Calculated properties

B1 HfN, under an applied pressure of 10 GPa | r2SCAN meta-GGA | calculated band gap Eg 0.00 eV [lab value: HfN (Fm-3m) at ambient pressure: band gap = 0 eV (a metal, no gap)]
PaIr3 (space group Pm-3m), -1.2% biaxial strain in the (001) plane | r2SCAN meta-GGA | lowest zone-centre optic mode frequency (negative when imaginary) 127.1 1/cm
TiTaSnSe6 (space group P3m1, no. 156), under an applied pressure of 4 GPa | PBE+D3(BJ) | volume per atom 20.8 Å^3/atom
θ-Ni2Si | SevenNet-0 (machine-learned potential) | volume per atom 10.9 Å^3/atom [lab value: volume = 10.51 Å³/atom (diffraction)]
SrZrN2 (space group R-3m) | PET-OMat-S (machine-learned potential) | lowest zone-centre optic mode frequency (negative when imaginary) 38.38 1/cm
pre-perovskite PbTiO3, biaxially strained by +2% in the (110) plane | DFT (PBEsol) | reciprocal of the direction-averaged inverse hole effective mass 1.097 m_e | strain-induced change in total energy 5.691 meV per atom | average of the two in-plane principal stresses (tension taken as positive) 3.280 GPa
Fe2CoAu (space group P4/mmm), -1.5% biaxial strain in the (110) plane | DFT (PBE) | volume per atom 13.1 Å^3/atom
cristobalite-type BPO4 (space group I-4) | DFT (PBEsol) | lowest zone-centre optic mode frequency (negative when imaginary) 224.2 1/cm | orientationally averaged electronic relative permittivity εr,∞ 2.647 | static refractive index n(0) averaged over directions 1.627 | birefringence Δn (ne − no) 0.006 [lab value: electronic permittivity = 2.7 (tetragonal I-4, single crystal, in the basal plane, 300 K, FTIR reflectivity), refractive index = 1.597 (high-cristobalite type, at 589 nm, mean index), size of the birefringence = 0.0056 (at 589 nm)]
Fe2CoNi (space group P4/mmm, no. 123), +1% strain applied along the [001] axis | LAK | magnetic moment 2.14 μB per atom
cubic Cs2AgBiBr6, -2.25% strain applied along the [111] axis | GLLB-SC | calculated band gap Eg 2.24 eV [lab value: unstrained Cs2AgBiBr6 (double perovskite, Fm-3m): band gap = 2.1 eV (single crystal, indirect)]
Co6Cu (space group R-3m, no. 166), biaxially strained by +2% in the (0001) plane | DFT (PBEsol) | lattice strain Δd/d0 of the (0001) planes -1.109 %
RuWO5 (space group Amm2, no. 38) | SevenNet-l3i5 (machine-learned potential) (remark: without LO-TO splitting) | highest phonon wavenumber at q = 0 (without LO–TO splitting) 838 1/cm